First-principles data

ilmenite NiTiO₃, under uniaxial strain of -2% in the [0001] direction; HSE06 hybrid DFT; lattice parameter along the a axis 5.049 Å; lattice constant c 13.52 Å; density 5.159 g/cm3; mean distance to the closest neighbouring atom 1.898 Å; shortest Ti–neighbor distance in the first coordination shell 1.862 Å; maximum first-shell Ti–neighbour separation r_max 2.081 Å; vs observed: unstrained NiTiO3 (hexagonal, R-3): density = 5 g/cm³ (298 K); unstrained NiTiO3 (R-3): a = 5.032, c = 13.792 Å (diffraction)
orthorhombic ZrS₃ (space group Cmcm), at 1.5 gigapascals; HSE06+D3; lattice parameter along the a axis 5.069 Å; unit-cell parameter b 17.99 Å; lattice constant c 3.602 Å; density 3.789 g/cm3; mean distance to the closest neighbouring atom 2.320 Å; shortest Zr–neighbor distance in the first coordination shell 2.589 Å; vs observed: ZrS3 (P21/m) at ambient pressure: density = 3.82 g/cm³
ZrNb3CrN5 (space group Imm2); DFT (PBEsol); lattice parameter along the a axis 3.080 Å; unit-cell parameter b 4.362 Å; lattice constant c 15.46 Å; density 7.869 g/cm3; mean distance to the closest neighbouring atom 2.132 Å
orthorhombic YAlO₃ (space group Pnma), (001) biaxial strain, ε = +0.5%; HSE06 hybrid DFT; lattice parameter along the a axis 5.355 Å; unit-cell parameter b 7.396 Å; lattice constant c 5.147 Å; density 5.340 g/cm3; mean distance to the closest neighbouring atom 1.973 Å; shortest Al–neighbor distance in the first coordination shell 1.906 Å; vs observed: YAlO3 (perovskite, Pnma): a = 3.68 Å (pseudocubic one-formula cell, on the paper's own axes); unstrained YAlO3 (perovskite, Pnma): density = 5.37 g/cm³ (single crystal)
monoclinic Co₃Au₃Sn₂ (space group Pm), under uniaxial strain of -2% in the [010] direction; DFT (PBEsol); lattice parameter along the a axis 5.452 Å; unit-cell parameter b 4.171 Å; lattice constant c 5.491 Å; density 13.37 g/cm3; mean distance to the closest neighbouring atom 2.593 Å; shortest Co–neighbor distance in the first coordination shell 2.534 Å
tetragonal MgSn₃O₄ (space group I4mm); r2SCAN+D3(BJ); lattice parameter along the a axis 3.816 Å; lattice constant c 18.70 Å; density 5.422 g/cm3; mean distance to the closest neighbouring atom 2.121 Å; shortest Sn–neighbor distance in the first coordination shell 2.181 Å; maximum first-shell Sn–neighbour separation r_max 2.272 Å
tetragonal Co₂Pt₂PdNi (space group P4mm); DFT (PBEsol); lattice parameter along the a axis 2.659 Å; lattice constant c 10.88 Å; density 14.54 g/cm3; mean distance to the closest neighbouring atom 2.601 Å; shortest Pd–neighbor distance in the first coordination shell 2.591 Å; maximum first-shell Pd–neighbour separation r_max 2.659 Å
monoclinic HfS₃ (space group P2₁/m), under uniaxial strain of +1% in the [010] direction; HSE06+D3; lattice parameter along the a axis 5.069 Å; unit-cell parameter b 3.613 Å; lattice constant c 9.099 Å; density 5.512 g/cm3; mean distance to the closest neighbouring atom 2.315 Å; shortest Hf–neighbor distance in the first coordination shell 2.576 Å; vs observed: HfS3 (monoclinic ZrSe3-type, P21/m): a = 5.114, b = 3.608, c = 8.974 Å (powder XRD, on the paper's own axes); unstrained HfS3 (P21/m): density = 5.7 g/cm³